Computed values

trigonal TaNbCN (space group P3m1), O substituting for N (O$_{\mathrm{N}}$) (site 3 of 3), 1 out of 12 by r2SCAN+D3(BJ)-ATM → DOS within ~0.4 eV of E$_{F}$ 0.350 states/eV per atom
trigonal Sc$_{3}$ZrGe$_{2}$C$_{2}$ (space group P3m1), Ti substituting for Zr (Ti$_{\mathrm{Zr}}$), 1 out of 4 by rev-vdW-DF2 → DOS within ~0.4 eV of E$_{F}$ 0.308 states/eV per atom
Nb7Mo (space group P4/mmm), neutral Nb vacancy (site 3 of 4), 32-atom cell by DFT-PBEsol → DOS within ~0.4 eV of E$_{F}$ 1.183 states/eV per atom
LaYSc2Zn2In2 (space group P-4m2) by DFT (LDA) → DOS within ~0.4 eV of E$_{F}$ 0.841 states/eV per atom
tetragonal Ti$_{4}$Pd$_{4}$Zn (space group I4/mmm), neutral Zn-on-Ti antisite defect (Zn$_{\mathrm{Ti}}$), 27-atom host supercell by hybrid DFT (HSE06) → DOS within ~0.4 eV of E$_{F}$ 0.564 states/eV per atom
cubic Nb$_{6}$NiAu (space group Pm$\bar{3}$) by GAM → DOS within ~0.4 eV of E$_{F}$ 1.211 states/eV per atom
tetragonal Y$_{2}$PdGa (space group P4/mmm), Al substituting for Ga (Al$_{\mathrm{Ga}}$), 1 out of 8 by DFT (r2SCAN) → DOS within ~0.4 eV of E$_{F}$ 0.544 states/eV per atom
HfZr3NbN5 (space group R3m), neutral Zr vacancy (site 1 of 3), 30-atom cell by r2SCAN+D3(BJ)-ATM → DOS within ~0.4 eV of E$_{F}$ 0.314 states/eV per atom
MgZrAl (space group P-62m) by DFT (LDA) → DOS within ~0.4 eV of E$_{F}$ 0.596 states/eV per atom
orthorhombic TaMo$_{5}$Ir$_{6}$ (space group Pmm2) by DFT-PBEsol → DOS within ~0.4 eV of E$_{F}$ 0.632 states/eV per atom, energy relative to the composition-weighted average of MoIr and TaIr in their Pmma forms -6.566 meV atom⁻¹
tetragonal V$_{2}$MoFe (space group P4/mmm), neutral vanadium-on-Fe antisite defect, 32-atom host supercell by hybrid DFT (HSE06) → DOS within ~0.4 eV of E$_{F}$ 0.366 states/eV per atom
triclinic Y$_{6}$Ge$_{2}$Se$_{3}$S (space group P$\bar{1}$) by DFT-PBEsol → DOS within ~0.4 eV of E$_{F}$ 0.290 states/eV per atom
Mg6YTi (space group P4/mmm) by MS-B86bl → DOS within ~0.4 eV of E$_{F}$ 0.643 states/eV per atom, spin polarization ratio near the Fermi energy 0.49 %, largest atomic spin magnetic moment 1.421 μ_B
trigonal Zr$_{6}$SnBi$_{2}$ (space group P31m) by DFT-PBEsol → DOS within ~0.4 eV of E$_{F}$ 0.686 states/eV per atom
L12 CrPt$_{3}$ by vdW-DF-cx → DOS within ~0.4 eV of E$_{F}$ 1.105 states/eV per atom, spin polarization ratio near the Fermi energy 57.39 %, largest atomic spin magnetic moment 2.814 μ_B; vs observed: ordered moment = 2.88 μB (for Cr, polarized neutron diffraction)
La6Rh2CoPt (space group R3), neutral Rh vacancy (next to 1 Co and 6 La), 30-atom cell by hybrid DFT (HSE06) → DOS within ~0.4 eV of E$_{F}$ 0.630 states/eV per atom